According to r2SCAN meta-GGA, PbSnMg$_{2}$Se$_{4}$ (R3m, no. 160) has a mean electron mass of 0.33 electron masses.

According to r²SCAN+rVV10, C$_{6}$H$_{16}$I$_{2}$N$_{2}$Pd (C2/c, no. 15) (under 4 GPa) has a mean electron mass of 1.02 electron masses.

At the GGA-PBEsol level, K$_{2}$I$_{3}$BrF$_{2}$ (I4mm, no. 107) shows a volume of 31.4 Å³ per atom.

At the GGA-PBEsol level, MgTe (magnesium telluride) (F$\bar{4}$3m, no. 216) (-4.5% uniaxial deformation along [111]) shows a volume of 32.7 Å³ per atom. As measured, unstrained MgTe (P63mc) has a volume of 33.00 Å³/atom (diffraction).